HSE06+D3(BJ) run on C12H8AgN5S3 (C2) (remark: doubtful) finished: computed smallest direct gap = 0.921 eV
PBEsol run on Cu2SrO4 (I4_1/a) finished: computed smallest direct gap = 0.733 eV
HSE06 run on PbHg2BeTe4 (R3m) finished: computed smallest direct gap = 0.943 eV
PBE0 run on TiZrHf2O8 (P-42m) finished: computed smallest direct gap = 5.847 eV
HSE06 run on La2NTeF (C2/m) finished: computed smallest direct gap = 2.477 eV
HSE06 run on Al4In2P5Sb (P3m1), +1.5% biaxial strain in (10-10), no Poisson relaxation finished: computed smallest direct gap = 1.095 eV, energy relative to the unstrained cell = 5.886 meV/atom, mean in-plane stress, positive in tension = 2.603 GPa
r2SCAN+rVV10 run on CdSbO2F (P2_1/m), uniaxially strained by +2% along [010] finished: computed smallest direct gap = 2.500 eV
DD-RSH-CAM run on Al3InN4 (R3m) finished: computed smallest direct gap = 2.980 eV
HSE06 run on PdCsC2N2Br (I4/mmm), under 2 GPa finished: computed smallest direct gap = 2.546 eV
rMGGAC run on C4H12Cl2PtS2 (P21/c) finished: computed smallest direct gap = 3.299 eV
HSE06+D3(BJ) run on BaSbTe2F (P2_1/c) finished: computed smallest direct gap = 0.905 eV
PBEsol run on ZnCa4O5 (I4) finished: computed smallest direct gap = 3.304 eV
r2SCANh run on InScO3 (Pmn2_1), in the YScO3 lattice finished: computed smallest direct gap = 3.466 eV
HSE06@PBE run on Zn3MgO4 (Pm), uniaxially strained by -1.5% along [001] finished: computed smallest direct gap = 3.120 eV; vs measured: Zn3MgO4 (alloy, P63mc): band gap = 3.83 eV (film, optical absorption)
HSE06 run on LiLaF4 (P4/mmm) finished: computed smallest direct gap = 9.107 eV
HSE06 run on MgBa2F6 (I4/mmm), strained +0.75% in shear between [001] and [100] finished: computed smallest direct gap = 9.115 eV, energy relative to the unstrained cell = 0.100 meV/atom, shear stress = 0.253 GPa